Computed values

Formula	Space group	System	experiment	Functional	Volume [Å³/atom]
BiAs3Se6	P21/m	biaxially strained by +0.75% in the (001) plane	-	HSE06	27
strontium metaniobate	P-31m	biaxially strained by -1.6% in the (0001) plane	unstrained SrNb2O6 (P21/c): volume = 13.18 Å³/atom (diffraction)	r²SCAN	14
MgZnSe2	Pmc21	-	-	SG4	24
ScTiCu4In2	P4/mmm	ordered, space group P4/mmm, 33% unlike pairs	-	PBEsol	16
NpRh2Si2	I4/mmm	-	-	LDA	16
C8H8O2Te2	P-1	-	-	HSE06+D3	12
Ba2Sc2O5	P21/c	-	-	PBEsol	21
MgGa	C2/m	uniaxial strain ε = +0.8% along [001]	unstrained MgGa (I41/a): volume = 19.16 Å³/atom (diffraction)	vdW-DF-cx	20
HSbSe2	C2/m	-	-	rev-vdW-DF2	23
Sr2Ba2Mg2P2BiSb	Cm	-	-	PET-MAD-S 1.6 (machine-learned potential)	33
Ag2CuGa2	C2/m	-	-	r²SCAN	16
Cu2PbSnSeTe3	Ama2	-	-	PET-OMat-S (machine-learned potential)	32
Fe4CoNi15	P4/mmm	-1% uniaxial strain along [110]	-	SevenNet-l3i5 (machine-learned potential)	11
MnBiO3	Pm-3m	-	-	PBEsol	11
Mg2HfZrRh2Ga2	P-4m2	-	-	PBEsol	17
MoOs3	Pmmn	-	-	PBEsol	14